Formula & Symmetry & Method & Average volume per atom [Å^3/atom] & experiment \\
\hline
MgZnO2 & Pmmn & optB88-vdW & 9.9 & - \\
B₂C₂Lu & I4/mcm & LAK & 9.9 & B2C2Lu (P4/mbm): volume = 9.76 Å³/atom (diffraction) \\
As₄In₅Sb & I-4m2 & PET-OMAD-S (machine-learned potential) & 29.5 & - \\
Bi₃GaMn₂ & P-4m2 & PBEsol & 21.5 & - \\